In₂CuAg (P3m1, trigonal)
functional: r²SCAN
average DOS within approximately ±0.2 eV of the Fermi level: 0.334 states/eV per atom
orientationally averaged unscreened plasma frequency: 8.115 eV
in-plane Drude plasma frequency: 8.254 eV
c-axis Drude plasma frequency: 7.830 eV
orientationally averaged ρλ figure of merit: 9.342 10⁻¹⁶ Ω m²
bulk resistivity × MFP, basal plane: 9.022 10⁻¹⁶ Ω m²

ZrC2 (P6/mmm)
functional: PBEsol
ΔEf: 0.60 eV atom⁻¹

rock-salt LaS (Fm3̄m, cubic), at 1.5 GPa
functional: r²SCAN
average DOS within approximately ±0.2 eV of the Fermi level: 0.538 states/eV per atom
mean Fermi velocity ⟨vF⟩: 7.408 10⁵ m/s
orientationally averaged unscreened plasma frequency: 5.915 eV
orientationally averaged ρλ figure of merit: 11.14 10⁻¹⁶ Ω m²

hexagonal diamond Si (P63/mmc), -3% biaxial strain in the (10-10) plane
functional: r²SCAN
strain energy: 27.27 meV per atom
average in-plane stress (tensile positive): -7.522 GPa

PdNa (Fd3̄m, cubic)
functional: PBE
mean Fermi velocity ⟨vF⟩: 4.602 10⁵ m/s

w-BN (P6₃mc, hexagonal), -1.6% biaxial strain in the (11-20) plane
functional: PBE+D2
electron band mass: 0.41 m_e

cubic ZnS
functional: PBEsol
longitudinal sound speed in the polycrystalline material: 5.456 km s⁻¹
polycrystalline shear wave velocity: 2.865 km s⁻¹
Debye temperature from elastic wave velocities: 356.0 K
experiment: longitudinal speed of sound = 5.4 km/s (from the elastic moduli and density), transverse speed of sound = 2.56 km/s (sphalerite), Debye temperature = 315 K (zincblende)

TaZrC₂ (P4/mmm, tetragonal)
functional: PBEsol
average DOS within approximately ±0.2 eV of the Fermi level: 0.285 states/eV per atom
mean Fermi velocity ⟨vF⟩: 7.496 10⁵ m/s
GH: 212.2 GPa
VRH-averaged elastic modulus E: 511.4 GPa
second-order elastic constant C11: 549.7 GPa
second-order elastic constant C12: 198.4 GPa

α-NiS (P63/mmc), at 5 GPa
functional: PBEsol
resistivity ρ at 300 K: 37.1 uOhm cm

PtLi₂Cl₆ (Fm3̄m, cubic)
functional: PBEsol
ΔEf: -0.97 eV atom⁻¹

LiF, -0.5% biaxial strain in the (111) plane
functional: PBE0@PBE
calculated energy gap: 12.36 eV
experiment: unstrained LiF (Fm-3m): optical gap = 12.61 eV (at an unstated temperature)

KO₃Br (R3m, rhombohedral)
functional: PBE
V/N: 18.6 Å3/atom
experiment: volume = 16.95 Å³/atom (diffraction)

zircon-type LuPO₄
functional: PET-OMAD-S (machine-learned potential)
remark: without LO-TO splitting
highest-frequency Γ mode without LO–TO splitting: 1015 cm^-1
experiment: highest zone-centre phonon = 1067 cm⁻¹ (295 K, micro-Raman)

InNaO₂ (R3̄m, rhombohedral), -2.25% uniaxial strain along [0001], other dimensions held
functional: GLLB-SC
remark: doubtful
hole effective mass mh* harmonically averaged over directions: 1.788 m_e

InSbNAs (P3m1), on the lattice of InGaNAs
functional: PBEsol
remark: doubtful
mean Fermi velocity ⟨vF⟩: 6.007 10⁵ m/s

Cs2SnBr5Cl (I4mm)
functional: PBEsol
polycrystalline shear wave velocity: 1.189 km s⁻¹
Debye temperature from elastic wave velocities: 120.9 K

CoB (Pm3̄m, cubic)
functional: PBEsol
V/N: 7.4 Å3/atom
experiment: CoB (Pnma): volume = 7.86 Å³/atom (diffraction)

shandite-type Ni3Sn2S2 (R-3m), +0.75% biaxial strain in the (0001) plane
functional: PBEsol
average DOS within approximately ±0.2 eV of the Fermi level: 0.500 states/eV per atom
strain energy: 0.758 meV per atom
average in-plane stress (tensile positive): 1.026 GPa

GaP
functional: HSE06@PBE
calculated energy gap: 2.24 eV
experiment: band gap = 2.35 eV (an indirect gap, at 1.3 K)

Al₂CuTi (P3m1, trigonal)
functional: PET-MAD-S 1.6 (machine-learned potential)
second-order elastic constant C44: 46.49 GPa
polycrystalline Poisson's ratio ν (Hill average): 0.331
longitudinal sound speed in the polycrystalline material: 5.610 km s⁻¹
polycrystalline shear wave velocity: 2.820 km s⁻¹
Debye temperature from elastic wave velocities: 381.3 K

PtHfSi (F4̄3m, cubic), -1.2% biaxial strain in the (001) plane
functional: vdW-DF-C09
V/N: 18.4 Å3/atom
experiment: unstrained PtHfSi (Pnma): volume = 15.91 Å³/atom (diffraction)

TaTiC2 (P4/mmm)
functional: r²SCAN
V/N: 10.7 Å3/atom

zinc-blende ZnO, +0.75% biaxial strain in the (001) plane
functional: GW (G0W0@PBE)
calculated energy gap: 1.75 eV
experiment: unstrained ZnO (zinc blende, F-43m): band gap = 3.27 eV

Ag₄Br₃Cl (Pm3̄m, cubic)
functional: PBEsol
V/N: 22.2 Å3/atom